DFT results

1. crednerite CuMnO2: r²SCAN+U maximum local magnetic moment 3.36 μ_B, saturation magnetization 0.00 T, energy advantage of parallel spin alignment over the best alternative arrangement -31 meV per magnetic atom [measured: ordered moment = 3.03 μB (for Mn, 4 K, neutron powder diffraction)]
2. MnIr4 (space group I4/m, tetragonal): DFT-PBEsol maximum local magnetic moment 2.41 μ_B, saturation magnetization 0.00 T, modulus of the electron spin polarization P(EF) 0.00 %, energy advantage of parallel spin alignment over the best alternative arrangement -103 meV per magnetic atom
3. Sc3MgIn4 (space group I4/mmm): DFT-r2SCAN (remark: the magnetic order is undecided) maximum local magnetic moment 0.38 μ_B, saturation magnetization 0.06 T, modulus of the electron spin polarization P(EF) 10 %, energy advantage of parallel spin alignment over the best alternative arrangement 1 meV per magnetic atom
4. G-phase Sc6Co16Si7: DFT-r2SCAN maximum local magnetic moment 1.24 μ_B, saturation magnetization 0.00 T, modulus of the electron spin polarization P(EF) 0.00 %, energy advantage of parallel spin alignment over the best alternative arrangement -17 meV per magnetic atom
5. CaMnBi2 (space group P4/nmm, tetragonal): DFT-r2SCAN maximum local magnetic moment 4.26 μ_B, saturation magnetization 0.00 T, modulus of the electron spin polarization P(EF) 0.00 %, energy advantage of parallel spin alignment over the best alternative arrangement -260 meV per magnetic atom [measured: ordered moment = 3.68 μB (single crystal, for Mn, 50 K, single-crystal neutron diffraction)]
6. Y2CoC (space group Cmcm, orthorhombic): DFT-r2SCAN (remark: the magnetic order is undecided) maximum local magnetic moment 1.59 μ_B, saturation magnetization 0.00 T, modulus of the electron spin polarization P(EF) 0.00 %, energy advantage of parallel spin alignment over the best alternative arrangement -3 meV per magnetic atom
7. Co13Ni3 (space group Amm2, orthorhombic): DFT-r2SCAN maximum local magnetic moment 1.94 μ_B, saturation magnetization 1.74 T, modulus of the electron spin polarization P(EF) 65 %, energy advantage of parallel spin alignment over the best alternative arrangement 137 meV per magnetic atom
8. EuIr2Al2 (space group P4/nmm, tetragonal): DFT-r2SCAN (remark: the magnetic order is undecided) maximum local magnetic moment 6.69 μ_B, saturation magnetization 0.00 T, modulus of the electron spin polarization P(EF) 0.00 %, energy advantage of parallel spin alignment over the best alternative arrangement -5 meV per magnetic atom
9. spinel Ni2CoO4 (space group Fd-3m, cubic): DFT-r2SCAN maximum local magnetic moment 2.69 μ_B, saturation magnetization 0.17 T, modulus of the electron spin polarization P(EF) 100 %, energy advantage of parallel spin alignment over the best alternative arrangement -236 meV per magnetic atom
10. manganese gallium nitride (Mn3GaN) (space group Pm-3m, cubic): DFT-r2SCAN maximum local magnetic moment 3.14 μ_B, saturation magnetization 0.64 T, modulus of the electron spin polarization P(EF) 14 %, energy advantage of parallel spin alignment over the best alternative arrangement -108 meV per magnetic atom [measured: ordered moment = 2.34 μB (cubic, for Mn, 4.2 K)]
11. Sr3TlN (space group P63/mmc): r²SCAN+rVV10 maximum local magnetic moment 0.42 μ_B, saturation magnetization 0.00 T, modulus of the electron spin polarization P(EF) 0.00 %, energy advantage of parallel spin alignment over the best alternative arrangement -68 meV per magnetic atom
12. La2Fe2Co15 (space group R-3m, rhombohedral): DFT-r2SCAN maximum local magnetic moment 2.94 μ_B, saturation magnetization 1.41 T, modulus of the electron spin polarization P(EF) 58 %, energy advantage of parallel spin alignment over the best alternative arrangement 118 meV per magnetic atom
13. Sr2CoRuO6 (space group C2/m, monoclinic): DFT-r2SCAN maximum local magnetic moment 2.83 μ_B, saturation magnetization 0.00 T, energy advantage of parallel spin alignment over the best alternative arrangement -72 meV per magnetic atom
14. Co2(AsO4)Cl (space group P4/nmm, tetragonal): DFT-r2SCAN maximum local magnetic moment 2.54 μ_B, saturation magnetization 0.00 T, energy advantage of parallel spin alignment over the best alternative arrangement -24 meV per magnetic atom
15. tetragonal TiRh: DFT-r2SCAN (remark: the magnetic order is undecided) maximum local magnetic moment 0.28 μ_B, saturation magnetization 0.00 T, modulus of the electron spin polarization P(EF) 0.00 %, energy advantage of parallel spin alignment over the best alternative arrangement -2.3 meV per magnetic atom
16. Tc2FeB2 (space group P4/mbm, tetragonal): DFT-r2SCAN maximum local magnetic moment 2.86 μ_B, saturation magnetization 0.00 T, modulus of the electron spin polarization P(EF) 0.00 %, energy advantage of parallel spin alignment over the best alternative arrangement -81 meV per magnetic atom